HISS gives a (001) surface slab of BaMgS2 (around 9 Å in thickness, indices relative to the ordered structure's axes) an EA of 1.78 eV.
EV93 gives a 2D sheet of SnSe (space group No. 11) (2 ML) (remark: doubtful: the cells may differ in a second way, such as a distortion that only some of them made, so their differences needn't come from the stated change) an EA of 2.87 eV. As measured, SnSe (orthorhombic (GeS-type, Pnma)) has an electron affinity of 4.03 eV ((100) face, photoemission plus optical absorption).
DFT (PBEsol) gives a sheet of Bi2Te3 an EA of 4.22 eV.
DFT (PBEsol) gives a (11-20)-oriented Sr2ScBiO6 surface (space group No. 148) (film 8.7 angstroms in thickness) an EA of 4.80 eV.
r²SCAN+D3(BJ) predicts that a sheet of In2Ga2S3Se (space group Cm) (1 layer) (remark: doubtful) has an EA of 4.09 eV.
HISS gives a (110)-oriented AgAsO3 surface (space group No. 12) (film 12.2 angstroms in thickness) an EA of 4.68 eV.
DFT (PBEsol) gives a (100)-oriented Sc2S2Se surface (space group No. 71) (film 11.1 angstroms in thickness) an EA of 4.06 eV.
DFT (PBEsol) predicts that a (101)-oriented tetragonal scheelite BiVO4 surface (space group No. 88) (film 14.0 angstroms in thickness) has an EA of 3.71 eV.